{"compound": "wurtzite cadmium telluride", "space_group": "P63mc, #186", "system": "+2% (0001) biaxial strain", "method": "PET-OMat-S (machine-learned potential)", "remark": "without LO-TO splitting", "top zone-centre optical mode [cm-1]": 132, "experimental value": "unstrained CdTe (F-43m): highest zone-centre phonon 141 cm⁻¹ (Raman scattering)"}